Computed values

PBEsol run on MnSe2 (Cmmm) finished: density of states N(E) averaged over approximately EF ± 0.2 eV = 0.794 states/eV per atom, maximum local spin moment = 2.392 μ_B; vs measured: MnSe2 (pyrite, Pa-3): ordered moment 5 μB (for Mn)
evGW@r²SCAN run on Li2AuTaSe2S2 (Fmm2), on the lattice of Li2AgTaSe2S2 finished: calculated band gap = 1.79 eV
PBEsol run on anatase TiO2 (I41/amd), +2% biaxial strain in the (001) plane, other dimensions held finished: calculated lowest direct band-gap energy E_dir = 2.297 eV; vs measured: unstrained TiO2 (anatase, I41/amd): smallest direct gap 3.5 eV
rev-vdW-DF2 run on trigonal Ti2SnPtS8 (P3m1), -2.4% biaxial strain in the (0001) plane, other dimensions held finished: energy relative to the unstrained structure = 13.98 meV/atom, mean in-plane stress σ∥ (positive = tensile) = -4.789 GPa
LDA run on UGe2 (Cmmm), +4.5% biaxial strain in the (100) plane finished: density of states N(E) averaged over approximately EF ± 0.2 eV = 1.931 states/eV per atom, spin polarization near the Fermi level = 62.96 %, maximum local spin moment = 1.451 μ_B, energy relative to the unstrained structure = 35.20 meV/atom, mean in-plane stress σ∥ (positive = tensile) = 6.036 GPa; vs measured: unstrained UGe2 (orthorhombic, Cmmm): ordered moment 1.5 μB (single crystal, for U)
PBEsol run on Cd3Hg2STe4 (R3m) finished: E_form = -0.30 eV per atom
HSE06 run on tetragonal SrO2 (I4/mmm), -2% uniaxial strain along [100] finished: calculated lowest direct band-gap energy E_dir = 4.596 eV, energy relative to the unstrained structure = 2.545 meV/atom, uniaxial stress (+ tensile, − compressive) = -2.983 GPa
r²SCAN run on orthorhombic SnAlF5 (Immm) finished: calculated lowest direct band-gap energy E_dir = 4.565 eV
r²SCAN run on orthorhombic RuCu2Pt2Pd4 (Imm2) finished: calculated band gap = 0.00 eV
rVV10 run on tetragonal Ir2ZnAl (P4/mmm) (remark: doubtful) finished: density of states N(E) averaged over approximately EF ± 0.4 eV = 0.310 states/eV per atom
r²SCAN run on tetragonal Cu2HgSnTe4 (I-42m), -1.5% biaxial strain in the (100) plane finished: lattice constant c = 12.18 angstrom, ρ = 6.637 g cm⁻³, average nearest-neighbor distance = 2.633 angstrom, distance from copper to the closest atom in its first coordination shell = 2.571 angstrom, longest Cu–neighbour distance in the first coordination sphere = 2.575 angstrom, strain along the (100) plane normal = 1.823 %; vs measured: unstrained Cu2HgSnTe4 (tetragonal, I-42m): c = 12.263 Å, density 6.81 g/cm³ (calculated from lattice parameters, X-ray diffraction)
PBEsol run on Pt3Al (Pm-3m), -0.8% biaxial strain in the (110) plane finished: density of states N(E) averaged over approximately EF ± 0.2 eV = 0.646 states/eV per atom, average Fermi velocity = 3.899 10⁵ m/s, energy relative to the unstrained structure = 2.596 meV/atom, mean in-plane stress σ∥ (positive = tensile) = -3.583 GPa
HSE12 run on trigonal PbBi2O6 (P-31m) finished: calculated lowest direct band-gap energy E_dir = 2.050 eV
WC run on orthorhombic WMoRu5Ag (Amm2) (remark: doubtful: the average over energy may be far from the value at the Fermi level itself, and can even change the other way) finished: density of states N(E) averaged over approximately EF ± 0.2 eV = 0.816 states/eV per atom
r²SCAN run on rhombohedral IrNi6 (R-3m) finished: average volume per atom = 11.4 Å3/atom
r²SCAN run on monoclinic Cs2NbBr6 (C2/m) finished: average volume per atom = 35.5 Å3/atom